rhombohedral AgBiSe2 in R-3m by HSE06 → calculated minimum direct energy gap 1.37 eV
AuSbTe in Pca21 by r2SCAN → calculated minimum direct energy gap 0.65 eV
CuHgSCl in Pmc2$_{1}$ by HSE06 → calculated minimum direct energy gap 2.01 eV
BiBr$_{2}$F in Cmcm by HSE06 → calculated minimum direct energy gap 2.42 eV
Sr$_{2}$AuAs in Fm-3m by HSE06 → calculated minimum direct energy gap 1.11 eV
ZrSeS$_{2}$ in P2$_{1}$/m by HSE06 → calculated minimum direct energy gap 1.77 eV
Ca3(BH4)3As in P-43m by HSE06 → calculated minimum direct energy gap 2.36 eV
Cs$_{4}$K$_{2}$(O$_{2}$)$_{3}$ in Amm2 by HSE06 → calculated minimum direct energy gap 3.78 eV
SiTeSe in Cc by HSE06 → calculated minimum direct energy gap 2.63 eV
BaTe$_{3}$ in P-42$_{1}$m by HSE06 → calculated minimum direct energy gap 1.60 eV
NaNbSi$_{2}$O$_{7}$·3H$_{2}$O in Cc by HSE06 → calculated minimum direct energy gap 5.43 eV
CsCd$_{2}$Br$_{5}$ in Cmmm by HSE06+D3 → calculated minimum direct energy gap 2.65 eV, mass density 5.05 g cm⁻³, ΔE vs. competing phases 62 meV atom⁻¹
Cu$_{2}$BeCl$_{4}$ in I-42m by r2SCAN → calculated minimum direct energy gap 2.55 eV
Pb$_{3}$Pt$_{7}$Se$_{12}$ in Cm by HSE06 → calculated minimum direct energy gap 1.25 eV, mass density 8.71 g cm⁻³
BaVN2 in Cmce by HSE06 → calculated minimum direct energy gap 1.31 eV
NaZnP$_{7}$ in P1 by r2SCAN+rVV10 → calculated minimum direct energy gap 1.56 eV
LiBF$_{4}$ in I-4 by HSE06 → calculated minimum direct energy gap 10.53 eV
SrZnGeO$_{4}$ in I-4 by HSE06 → calculated minimum direct energy gap 4.77 eV
CsLiCdSe$_{2}$ in I-4m2 by HSE06 → calculated minimum direct energy gap 2.67 eV
K$_{2}$Al$_{2}$As$_{2}$O$_{7}$ in P3 by HSE06 → calculated minimum direct energy gap 5.42 eV
rhabdophane-type YPO$_{4}$ by HSE06 → calculated minimum direct energy gap 7.26 eV; vs lab value: YPO4 (I41/amd): optical gap 8.55 eV (powder, 7 K, exciton peak in VUV luminescence excitation spectrum)
Zr$_{3}$Ni$_{3}$Sb$_{4}$ in I-43d by r2SCAN+rVV10 → calculated minimum direct energy gap 0.78 eV
NaLaS$_{2}$ in R-3m by HSE06 → calculated minimum direct energy gap 3.82 eV
P$_{2}$O$_{3}$S$_{2}$ in Pnn2 by HSE06 → calculated minimum direct energy gap 5.72 eV